First-principles data

* calcium acetylide in I4/mmm: AM05 lattice constant a 3.841 Å, c lattice constant 6.350 Å [lab value: a = 3.89, c = 6.38 Å (I, tetragonal)]
* D03 Fe3Ga in Fm-3m: vdW-DF3-opt2 net magnetization 1.49 μB/atom
* defect chalcopyrite HgIn<sub>2</sub>Te<sub>4</sub>, structure relaxed with r2SCAN+rVV10: GLLB-SC computed direct gap E<sub>g</sub>^dir 1.17 eV [lab value: band gap 0.86 eV]
* tetragonal LuLF: HSE06 shear modulus (isotropic average) 37.2 GPa, isotropic modulus of elasticity E 97.8 GPa, Poisson's ratio of a randomly oriented polycrystal 0.315, C<sub>11</sub> 134 GPa, C<sub>12</sub> 54.9 GPa, C<sub>13</sub> 63.1 GPa
* Cs2AgF4 in Cmce, on the r2SCAN structure: r2SCAN0 computed energy gap 3.73 eV [lab value: Cs2AgF4 (phase not stated): optical gap 2.2 eV (charge-transfer absorption, optical absorption)]
* neodymium tetraboride in P4/mbm: vdW-DF-cx formation energy from the elements -0.61 eV atom⁻¹ [lab value: formation enthalpy -266 kJ/mol (give or take 0.016, at 298 K)]
* phenakite-type dilithium molybdate: HSEsol total (electronic + ionic) dielectric constant 5.3 [lab value: static permittivity 5.5 (ceramic, at microwave frequency)]
* rock-salt SrSe in Fm-3m: HSE06+D3 TO phonon wavenumber at the Brillouin zone centre 149 cm-1 [lab value: zone-centre TO phonon 141 cm⁻¹]